First-principles data

We ran DFT (r2SCAN) on PbLaNi2S6 [Fm-3m] and found that its density of states within about 0.2 eV of the Fermi level is 0.581 states/eV per atom.

Measurements on FeF2 (P42/mnm) find an ordered moment of 3.93 μB (rutile, single crystal, for Fe, high-energy nonresonant magnetic x-ray diffraction). We ran DFT (PBEsol) on iron(II) fluoride [P42/mnm] and found that its density of states within about 0.2 eV of the Fermi level is 0.482 states/eV per atom, its spin polarisation near the Fermi level is -100 % and its largest spin moment on one atom is 3.585 μB.

We ran DFT (PBEsol) on Pt3NiSi4 [Pm] and found that its density of states within about 0.2 eV of the Fermi level is 0.269 states/eV per atom.

We ran DFT (PBEsol) on C15 ZrV2 [Fd-3m] (+1% biaxial strain in the (110) plane) and found that its density of states within about 0.2 eV of the Fermi level is 1.871 states/eV per atom, its energy relative to the unstrained cell is 0.754 meV/atom and its mean in-plane stress, positive in tension is 0.632 GPa.

We ran DFT (PBE) on LiMo3S6 [P-3m1] (at 3 GPa) and found that its density of states within about 0.2 eV of the Fermi level is 0.539 states/eV per atom.

We ran DFT (PBE) on Ca2TiTaO6 [P4/mmm] (at 12 GPa) and found that its density of states within about 0.2 eV of the Fermi level is 0.196 states/eV per atom.

We ran DFT (LDA) on Mn2SeTe [P-6m2] (+1% biaxial strain in the (11-20) plane) (remark: doubtful) and found that its density of states within about 0.2 eV of the Fermi level is 0.137 states/eV per atom.

We ran DFT (PBE) on Ni4AuCuSn2 [R-3m] (+4.5% biaxial strain in the (0001) plane) and found that its density of states within about 0.2 eV of the Fermi level is 0.633 states/eV per atom, its energy relative to the unstrained cell is 44.68 meV/atom and its mean in-plane stress, positive in tension is 10.21 GPa.

When TiMoN [Imma] (-1% uniaxial strain along [010]) is calculated with DFT (PBEsol), the density of states within about 0.2 eV of the Fermi level is 0.607 states/eV per atom, the energy relative to the unstrained cell is 1.630 meV/atom and the uniaxial stress, positive in tension is -3.959 GPa.

We ran vdW-DF2 on nickel disilicide [Fm-3m] and found that its density of states within about 0.2 eV of the Fermi level is 0.325 states/eV per atom, its mean Fermi velocity is 7.373 10⁵ m/s, its shear modulus (Hill average) is 39.50 GPa, its Young's modulus (Hill average) is 106.1 GPa, its elastic constant C11 is 145.6 GPa and its elastic constant C12 is 96.18 GPa.

When silicon carbide [P-6m2] is calculated with DFT (LDA), the density of states within about 0.2 eV of the Fermi level is 0.286 states/eV per atom, the mean Fermi velocity is 10.79 10⁵ m/s and the energy relative to the Imm2 structure is 615.6 meV/atom.

We ran DFT (PBEsol) on PbSi2 [P3m1] (on the lattice of SnSi2) and found that its density of states within about 0.2 eV of the Fermi level is 0.109 states/eV per atom.